DFT results

formula, space group, system, experiment, functional, remark, result
Ga₂SeS₂, I4₁md, -, -, r2SCAN+rVV10, -, average volume per atom 24.3 A^3/atom
Zr₁₆Ti₁₆NiGa₈C₂₄, P-6m2, spin-unpolarized, -, DFT (r2SCAN), -, average volume per atom 13.4 A^3/atom
Sc₃NiGe₃, C2/m, -, -, DFT (r2SCAN), -, E_form -0.87 eV per atom
YZrRu2, P4/mmm, (211) surface, -, DFT (r2SCAN), -, surface energy 2.15 J m-2
Sm2ZrS5, Pnma, -, -, r2SCAN+rVV10, -, shear elastic modulus 48 GPa; elastic modulus (E) 123 GPa
monoclinic fergusonite-type holmium niobate, -, -, "bulk modulus = 185 GPa (fergusonite, monoclinic, 300 K, high-pressure powder XRD)", DFT (r2SCAN), -, bulk modulus B 159 GPa
LuScO₃ (lutetium scandate), P6₃cm, -, -, hybrid DFT (HSE06), -, computed band gap Eg 4.71 eV
BaPd₂PbAs(112) slab, I4/mmm, -, -, DFT (r2SCAN), -, surface energy 0.66 J m-2
Sr₃As₄(010) slab, Fdd2, -, -, "band alignment (HSE06, as a correction to r2SCAN+rVV10)", about 0.4 eV less on a face of like energy, band-edge margin for hydrogen production at pH 7 with the HSE06 hybrid functional 1.43 eV
SrLa₇Cu₄Sn₄O₂₄, Pm, -, -, DFT (r2SCAN), the crystal is unstable, O₂ release energy -1.97 eV per molecule
HfMnGe, P-62m, -, -, DFT (r2SCAN), -, energy cost of the most favourable interchange of two atoms of different species 2.12 eV
BiInSe, Pnma, -, -, hybrid DFT (HSE06), -, "computed smallest direct band-gap energy Eg,dir 1.14 eV"